Simulation summary

Calculations on Ni6CoFeB4 (space group Amm2) (P = 12 GPa) with DFT-PBEsol yield a volume of 8.2 Å³ per atom.
With PBEsol+SOC, we obtain for ordered MgHf0.5Zr0.5IrGa (space group P-4m2) a D(E) averaged from about 0.2 eV below to about 0.2 eV above EF of 0.425 states/eV per atom.
Calculations on In2PdNiZr2Mg2 (space group P-4m2) with SevenNet-l3i5 (machine-learned potential) (remark: without LO-TO splitting) yield a highest phonon wavenumber at q = 0 (without LO–TO splitting) of 241 cm-1.
With MACE-MPA-0 (machine-learned potential), we obtain for ordered In0.2Ga0.8P0.6Sb0.4 (space group Imm2) a volume of 25.3 Å³ per atom.
Calculations on NiPtCoSi3 (space group Pmm2) (ε_[100] = -1.2%, uniaxial) with hybrid DFT (HSE06) yield a calculated band gap of 0.00 eV.
Calculations on AlNi4Zr5 (space group P4/m) with AM05 yield a D(E) averaged from about 0.2 eV below to about 0.2 eV above EF of 0.714 states/eV per atom.
With hybrid DFT (HSE06), we obtain for ZnPtNbLi (space group F-43m) a volume of 14.5 Å³ per atom.
With DFT (LDA), we obtain for C3H12AlN (space group R3m) (+1.2% biaxial strain in the (11-20) plane) a strain energy per atom of 0.015 meV per atom and a mean biaxial stress (tension positive) of 0.041 GPa.
With PET-OMat-S (machine-learned potential), we obtain for Ni3Co3Ge2Si2 (space group Cm) a formation enthalpy of -0.28 eV atom⁻¹.
With DFT-PBEsol, we obtain for Ta7Ni6 (space group R-3m) (remark: without LO-TO splitting) a highest phonon wavenumber at q = 0 (without LO–TO splitting) of 340 cm-1.
Calculations on Pb2SnFeO6 (space group R-3) (R-3 atomic arrangement with 0% mixed pairs) with hybrid DFT (HSE06) yield a maximum atom-resolved spin moment of 3.743 μB.
With DFT-PBEsol, we obtain for LaHgGa2Al4 (space group P4/mmm) a volumetric mass density of 6.063 g/cm^3, a nearest-neighbor distance averaged over all atoms of 2.660 angstrom, a lattice parameter a of 4.512 angstrom, a c of 7.894 angstrom and a mean distance d_avg of the 8 nearest atoms from the Hg site of 2.682 angstrom.
Calculations on MnBeO2 (space group I-42d) (at the lattice parameters of BeMgO2) with MACE-MPA-0 (machine-learned potential) yield a bulk modulus B0 of 173 GPa.
With DFT (LDA), we obtain for C6Cl4O2 (space group P21/c) (-1.5% biaxial strain in the (001) plane) a calculated direct band gap of 1.418 eV.
Calculations on zirconium dodecaboride (ZrB12) (space group Fm-3m) (+2% isotropic strain within the (001) plane) with DFT (r2SCAN) yield a volumetric mass density of 3.526 g/cm^3, a nearest-neighbor distance averaged over all atoms of 1.778 angstrom, a minimum first-shell coordination distance d_min of Zr of 2.733 angstrom, a longest Zr bond length in the first coordination shell of 2.799 angstrom and a strain perpendicular to the (001) plane of -0.956 %. In the lab, unstrained ZrB12 (cubic, Fm-3m) shows a density of 3.63 g/cm³.
Calculations on ordered Mg0.25Hg0.75S (space group R3m) with DFT (LDA) yield a volume of 24.2 Å³ per atom.
Calculations on Bi2CdO4 (space group C2/m) with DFT (r2SCAN) (remark: doubtful) yield an electron band mass of 0.76 m_0.
With hybrid DFT (HSE06), we obtain for Sr3Fe2SnO9 (space group P-3m1) a calculated band gap of 0.00 eV.
With DFT (r2SCAN), we obtain for Ta6MoW4Rh (space group Imm2) a volumetric mass density of 16.83 g/cm^3, a nearest-neighbor distance averaged over all atoms of 2.776 angstrom, a lattice parameter a of 4.552 angstrom, a unit-cell parameter b of 6.425 angstrom, a c of 13.63 angstrom and a mean distance d_avg of the 8 nearest atoms from the Rh site of 2.796 angstrom.
With hybrid DFT (HSE06), we obtain for ordered InP0.5As0.5 (space group Pm) (+1.5% biaxial strain parallel to (100), zero out-of-plane strain) a calculated band gap of 0.68 eV.
Calculations on NiMnSc2 (space group P4/mmm) with DFT (LDA) (remark: doubtful) yield a formation enthalpy of -0.20 eV atom⁻¹.
With DFT (r2SCAN), we obtain for Sc4La4Ge4CN (space group Cmmm) a longest Sc bond length in the first coordination shell of 2.238 angstrom.
With PBEsol+DMFT, we obtain for Pt7Co (space group Fm-3m) a maximum dynamically screened moment of a d shell in the paramagnetic state of 1.899 μB and a largest equal-time local magnetic moment of any d shell of 2.016 μB.
With DSH+SOC, we obtain for C4H4Cl2HgN2O (space group P21/c) a calculated direct band gap of 6.083 eV.
Calculations on Pb3Hg2S5 (space group I4/mmm) with DFT-PBEsol yield a shear modulus (VRH average) of 26.47 GPa, a Young's modulus (Voigt–Reuss–Hill average) of 69.43 GPa, an elastic tensor component C11 of 83.20 GPa, an elastic tensor component C12 of 48.61 GPa, an elastic tensor component C13 of 38.66 GPa and an elastic tensor component C33 of 143.4 GPa.
Calculations on Zn4CuAg (space group C2/m) (-4.5% isotropic strain within the (100) plane) with DFT (r2SCAN) yield a lattice parameter a of 9.538 angstrom, a unit-cell parameter b of 3.256 angstrom, a c of 5.528 angstrom, a volumetric mass density of 8.754 g/cm^3, a nearest-neighbor distance averaged over all atoms of 2.593 angstrom and a minimum first-shell coordination distance d_min of Zn of 2.572 angstrom.
Calculations on NbTa2Ge3C6 (space group P3m1) with DFT-PBEsol yield a calculated band gap of 0.00 eV.
With DFT (r2SCAN), we obtain for FeLi4P2 (space group Immm) a formation enthalpy of -0.35 eV atom⁻¹.
Calculations on Ca3SiO (space group Imma) with HSEsol yield a calculated band gap of 0.55 eV. As measured, Ca3SiO (Imma) has a band gap of 0.87 eV (powder, diffuse reflectance).
With DFT (LDA), we obtain for Pt2Ag (space group Cmcm) (remark: doubtful: it includes the strain energy of another functional's geometry) a formation enthalpy of 0.09 eV atom⁻¹.
Calculations on NiCoW2Si2 (space group R-3m) with DFT (r2SCAN) yield a lattice parameter a of 3.982 angstrom, a c of 19.06 angstrom, a volumetric mass density of 10.31 g/cm^3 and a nearest-neighbor distance averaged over all atoms of 2.411 angstrom.
With DFT-PBEsol, we obtain for V2HfC2 (space group R-3m) a formation enthalpy of -0.61 eV atom⁻¹.